First-principles data

We ran DFT (LDA) on Y4BNS2 (P2/m) and found that its calculated energy band gap is 0.00 eV. We ran DFT-r2SCAN on tetragonal NbRu5Al4 (P4/mmm, no. 123) and found that its formation enthalpy is -0.69 eV/atom. We ran PET-OMat-S (machine-learned potential) on Nb3Mo3N4 (P4mm) and found that its formation enthalpy is -0.69 eV/atom. We ran DFT-HSE06 on monoclinic Ba2GeSe4 (P2_1/m, no. 11) and found that its calculated energy band gap is 2.43 eV. Experiment gives unstrained AgInO2 (3-layer polytype, R-3m) a smallest direct gap of 3.0 eV (powder, diffuse reflectance). We ran DFT-r2SCAN on delafossite AgInO2 (R-3m) (-1% uniaxial strain along [11-20]) and found that its calculated direct band gap is 1.475 eV. We ran DFT-r2SCAN on hexagonal MgCN2 (P6_3/mmc, no. 194) (+1.5% shear strain between [1-100] and [11-20]) and found that its average nearest-neighbor distance is 1.465 Å, its shortest C nearest-neighbour distance is 1.226 Å and its longest C bond length in the first coordination shell is 1.226 Å. When monoclinic NaAgF2 (P2_1/m, no. 11) (+2% uniaxial strain along [100]) is calculated with r2SCAN+D3(BJ), the minimum optical phonon frequency ω_min at the Γ point (imaginary modes negative) is 67.04 cm^-1, the relative permittivity ε_r (electronic contribution, averaged over directions) is 2.864 and the zero-frequency electronic refractive index (directional average) is 1.692. When rhombohedral Cd3Zn4Se7 (R3m, no. 160) (+2% biaxial strain in the (0001) plane) is calculated with GW (G0W0@r2SCAN), the calculated direct band gap is 1.646 eV. We ran DFT (LDA) on cubic Ba3Mg5Ge4 (P-43m, no. 215) (remark: doubtful: the cell and its end members may not have kept one structure) and found that its energy of mixing ΔE_mix (reference states: Mg2Ge and Ba2Ge, both in space group Fm-3m) is 77.95 meV per atom. When YScAu2Ge2 (P3m1) (+1.6% biaxial strain in the (0001) plane) is calculated with PET-OMat-S (machine-learned potential), the minimum optical phonon frequency ω_min at the Γ point (imaginary modes negative) is 63.46 cm^-1. When orthorhombic BeCd3Se2Te2 (Cmm2, no. 35) is calculated with TPSSh, the calculated direct band gap is 1.662 eV. When W3Rh5 (Amm2) is calculated with DFT-PBEsol, the bulk elastic modulus is 318 GPa. When trigonal PtAs (P-3m1, no. 164) is calculated with HSE12s, the DOS near E_F (about ±0.2 eV) is 0.336 states/eV per atom and the average v_F is 9.972 10⁵ m/s. We ran MACE-MPA-0 (machine-learned potential) on tetragonal MgHgS2 (I4_1/amd, no. 141) and found that its Hill-averaged shear modulus G_H is 25.71 GPa, its E_VRH is 67.66 GPa, its C11 is 114.6 GPa, its C12 is 58.41 GPa, its C13 is 42.36 GPa and its C33 is 65.83 GPa. When rhombohedral In4AlAsSb4 (R3m, no. 160) is calculated with DFT-r2SCAN (remark: without LO-TO splitting), the ω_max(Γ) is 313 cm^-1. When orthorhombic V6AlZn (Amm2, no. 38) is calculated with PET-OMat-S (machine-learned potential), the Hill-averaged shear modulus G_H is 57.48 GPa, the E_VRH is 153.4 GPa, the Voigt-Reuss-Hill Poisson ratio ν_VRH is 0.334, the longitudinal sound speed in the polycrystalline material is 6.207 km s⁻¹, the v_t (polycrystal) is 3.096 km s⁻¹ and the Debye temperature derived from elastic moduli is 431.4 K. We ran PET-OMAD-S (machine-learned potential) on tetragonal VPtAl2 (P4/mmm, no. 123) and found that its formation enthalpy is -0.58 eV/atom. We ran DFT (LDA) on trigonal CaMn2P2 (P-3m1, no. 164) (-0.75% uniaxial strain along [0001]) and found that its net magnetization is 0.81 μB per atom. When trigonal Ti2CN4 (P-3m1, no. 164) is calculated with DFT (LDA), the minimum optical phonon frequency ω_min at the Γ point (imaginary modes negative) is 164.9 cm^-1. When monoclinic In2SeS (Cm, no. 8) (+1% uniaxial strain along [010]) is calculated with r2SCAN+D3(BJ), the lattice parameter along the a axis is 11.61 Å, the length of lattice vector b is 4.065 Å, the mass per unit volume is 5.565 g/cm^3, the average nearest-neighbor distance is 2.590 Å, the shortest Se nearest-neighbour distance is 2.663 Å and the mean strain normal to the load axis is -0.478 %. When rhombohedral Ga3AlP2Sb2 (R3m, no. 160) is calculated with DFT-HSE06, the calculated energy band gap is 0.31 eV. We ran DFT-PBEsol on tetragonal BeCdSn2P4 (I-4, no. 82) and found that its directionally averaged hole effective mass (harmonic mean) is 0.175 m_0, its Hill-averaged shear modulus G_H is 38.61 GPa, its E_VRH is 98.15 GPa, its C11 is 104.4 GPa, its C12 is 54.10 GPa and its C13 is 54.09 GPa. In experiments on CaB2O4 (Pccn), the volume is 10.35 Å³/atom (diffraction). When orthorhombic CaB2O4 (Cccm, no. 66) is calculated with DFT (LDA), the average volume per atom is 9.3 Å³ per atom. We ran DFT-PBEsol on K2CaHfS4 (P2/m) and found that its minimum optical phonon frequency ω_min at the Γ point (imaginary modes negative) is 67.18 cm^-1.